1. Ga$_2$InTe$_2$Se in Cm: TASK computed smallest direct gap 1.963 eV
2. Ba-Ir-Cu compound Ba$_2$IrCu in R3m, at 2 gigapascals: r²SCAN (remark: doubtful) mean Fermi velocity 2.947 10⁵ m/s
3. TlNa$_2$PS$_4$ in I$\bar{4}$2m: MACE-MPA-0 (machine-learned potential) (remark: without LO-TO splitting) top optical phonon 496 cm⁻¹
4. Rb3AgTe in P63/m: r²SCAN density 3.711 g/cm³, mean distance to the nearest neighbour 3.333 Å, lattice constant a 9.641 Å, lattice constant c 5.468 Å, mean distance from the Rb site to its 4 nearest neighbours 3.672 Å
5. Ta-Ru-Al compound TaRuAl in Imma: rev-vdW-DF2 density of states within about 0.2 eV of the Fermi level 1.103 states/eV per atom
6. CsIF in I4/mmm: PBEsol bulk modulus 18 GPa
7. HfTeS$_4$ in C2/m: HSE06+D3(BJ) volume 22.2 Å³ per atom
8. Zn$_3$Be$_3$S$_5$Se in P3m1: PBEsol energy of formation -0.87 eV per atom
9. Pb2Si3C4Ge in I-4m2: MACE-MPA-0 (machine-learned potential) (remark: doubtful: it relaxed to a cell whose proportions differ from the given one's by over 8%) bulk modulus 131 GPa
10. Mg-Zr-Al compound MgZr$_2$Al in P4/mmm: rVV10 (remark: without LO-TO splitting) top optical phonon 296 cm⁻¹
11. Ga4BSb5 in I-4: HSE06 computed band gap 1.09 eV
12. LiGeP in P3m1: HSE06 computed band gap 0.98 eV
13. zirconium ruthenium boride (ZrRu$_3$B) in Pm$\bar{3}$m: r2SCAN+rVV10 volume 13.8 Å³ per atom
14. AgInTe2 in P-4m2: M06-2X computed band gap 3.11 eV [observed: AgInTe2 (I-42d): band gap = 1.0 eV (approximate)]
15. Sn$_2$HgMgAs$_3$P in P1, biaxially strained by +1.5% in the (001) plane: r²SCAN volume 27.6 Å³ per atom
16. strontium lead telluride (SrPb$_5$Te$_6$) in C2/m: PET-OMat-S (machine-learned potential) shear modulus (Hill average) 18.49 GPa, Young's modulus (Hill average) 47.65 GPa, Poisson's ratio (Hill average) 0.289, longitudinal speed of sound in a polycrystal 2.926 km/s, transverse speed of sound in a polycrystal 1.595 km/s, elastic Debye temperature 160.4 K
17. Sc-Cu-Rh-Ga compound Sc$_3$CuRh$_2$Ga$_3$ in P$\bar{6}$2m: MS2 density of states within about 0.2 eV of the Fermi level 0.598 states/eV per atom
18. lanthanum hafnium nickel germanide (LaHfNi$_2$Ge$_2$) in P$\bar{3}$m1: r²SCAN volume 18.2 Å³ per atom
19. orthorhombic HfZrNiSi3 in Amm2, No. 38, at the lattice parameters of HfTiNiSi3: PBEsol density of states within about 0.2 eV of the Fermi level 0.555 states/eV per atom
20. Nb-Mo compound Nb$_5$Mo in Cmmm: PBEsol (remark: without LO-TO splitting) top optical phonon 237 cm⁻¹
21. Al$_7$NP$_3$As$_3$ in R3m: PET-OMat-S+D3(BJ) (machine-learned potential) elastic constant C44 35.49 GPa, Poisson's ratio (Hill average) 0.314, Vickers hardness (empirical estimate) 5.452 GPa, longitudinal speed of sound in a polycrystal 6.531 km/s, transverse speed of sound in a polycrystal 3.402 km/s, elastic Debye temperature 419.0 K
22. LiAlC in F-43m: WC bulk modulus 132 GPa
23. barium strontium copper silicide (BaSrCu$_2$Si$_2$) in P$\bar{3}$m1: MACE-MPA-0 (machine-learned potential) energy of formation -0.30 eV per atom
24. Ti$_2$GeC MAX phase in P6$_3$/mmc: vdW-DF2 energy of formation -0.73 eV per atom
25. AuAg4 in I4/m, at 10 GPa: HSE06 volume 16.3 Å³ per atom
26. barium tin germanide (Ba$_2$SnGe) in C2: r²SCAN computed band gap 0.00 eV
27. La-Rh-In compound La$_3$Rh$_2$In$_3$ in P$\bar{6}$2m, using the Sc$_3$Rh$_2$In$_3$ cell parameters: MS2 density of states within about 0.2 eV of the Fermi level 0.698 states/eV per atom
28. Sr2ScAuO6 in Fm-3m: r2SCAN+D3(BJ) computed smallest direct gap 2.021 eV
29. Ti-Ir-Al compound TiIrAl$_5$ in P4/mmm: HSE06 density of states within about 0.2 eV of the Fermi level 0.302 states/eV per atom, shear modulus (Hill average) 71.61 GPa, Young's modulus (Hill average) 181.2 GPa, elastic constant C11 247.7 GPa, elastic constant C12 55.98 GPa, elastic constant C13 78.11 GPa
30. MoNa$_3$O$_3$F$_3$ in R3: LDA volume 12.3 Å³ per atom [observed: volume = 13.31 Å³/atom (diffraction)]
31. Ag-Pt-Cu-Al compound AgPtCuAl in Pmmm: r2SCAN+SOC density of states within about 0.4 eV of the Fermi level 0.339 states/eV per atom
32. Mo-Rh-Zn compound MoRh$_2$Zn in P4/mmm: PBEsol density of states within about 0.2 eV of the Fermi level 0.572 states/eV per atom, mean Fermi velocity 5.699 10⁵ m/s, shear modulus (Hill average) 117.1 GPa, Young's modulus (Hill average) 301.6 GPa, elastic constant C11 431.3 GPa, elastic constant C12 119.5 GPa